According to r2SCAN, WZ aluminium arsenide has an average volume per atom of 22.9 Å^3/atom. Measurements on AlAs (F-43m) find a volume of 22.67 Å³/atom (diffraction).
According to PBE, ZrHfGe2O8 (space group C2/m) (+0.5% uniaxial strain along [010]) has an a-axis length of 9.393 Å, a unit-cell parameter b of 6.194 Å, a length of lattice vector c of 4.698 Å, a theoretical density of 6.599 g/cm^3, an average nearest-neighbor distance of 1.962 Å and a shortest Hf nearest-neighbour distance of 2.058 Å.
At the PBE level, NbVCSi (space group R3m) shows an electronic density of states near the Fermi level (within about 0.2 eV) of 0.916 states/eV per atom and a mean Fermi speed of 3.437 10⁵ m/s.
At the PBEsol level, Sc2BiLaO6 (space group P-3m1) shows a theoretical density of 6.053 g/cm^3, an average nearest-neighbor distance of 2.122 Å, an a-axis length of 3.678 Å, a length of lattice vector c of 12.50 Å and an average nearest-neighbor distance at the 2-coordinate Sc site of 2.040 Å.
According to r2SCAN, barium indium niobate (space group P4/mmm) (+3% biaxial strain in the (001) plane, other dimensions held) has a computed lowest direct band-gap energy E_dir of 1.686 eV.
At the PBE+D3(BJ) level, 3R-molybdenum(IV) sulfide (-3% biaxial strain in the (0001) plane) shows a total energy per atom referenced to zero strain of 29.65 meV atom⁻¹ and a ⟨σ∥⟩ (tension positive) of -9.427 GPa.
At the r2SCAN level, Ti2ZrPb3O9 (space group Pm) (+4.5% shear strain between [100] and [010]) shows a total energy per atom referenced to zero strain of 5.079 meV atom⁻¹ and a σ_shear of 2.838 GPa.
At the MACE-MPA-0 (machine-learned potential) level, Al3GaMg2O8 (space group Cm) shows an average volume per atom of 10.3 Å^3/atom.
At the PET-OMat-S (machine-learned potential) level, SnSi2Ge3 (space group C222) (-1% biaxial strain in the (001) plane) shows a total energy per atom referenced to zero strain of 1.771 meV atom⁻¹ and a ⟨σ∥⟩ (tension positive) of -1.146 GPa.
According to PW91, cubic rhenium(VI) oxide (space group Pm-3m) (+1% biaxial strain in the (110) plane) has a computed band-gap energy of 0.00 eV. Experimentally, unstrained ReO3 (Pm-3m) has a band gap of 0 eV (metallic, no gap).
At the PBE level, Al2Ni (space group Cmcm) shows an electronic density of states near the Fermi level (within about 0.2 eV) of 0.423 states/eV per atom.
According to CHGNet 0.3.0+D3(BJ) (machine-learned potential), tin(IV) oxide (space group P63mc) (+1.5% biaxial strain in the (0001) plane) has a total energy per atom referenced to zero strain of 4.649 meV atom⁻¹ and a ⟨σ∥⟩ (tension positive) of 3.995 GPa.
At the LDA level, a sheet of MoSnS2Se2 (on the lattice of ZrSnS2Se2) (remark: doubtful) shows an electronic density of states near the Fermi level (within about 0.2 eV) of 0.415 states/eV per atom.
At the PBE level, Ga2MoSc (space group Pmm2) (remark: doubtful: it includes the strain energy of another functional's geometry) shows a formation energy from the elements of -0.17 eV per atom.
According to HSE06, a 2D form of PTeAsSe2 (+1.5% uniaxial strain in its plane, at right angles to a shortest lattice vector) (remark: doubtful: the step to a band edge, which was taken from another method's bands, may not hold here) has a computed lowest direct band-gap energy E_dir of 0.658 eV.
According to revTPSS, CdPbSeTe (space group R3m) (-0.8% uniaxial strain along [0001]) has a computed lowest direct band-gap energy E_dir of 0.914 eV.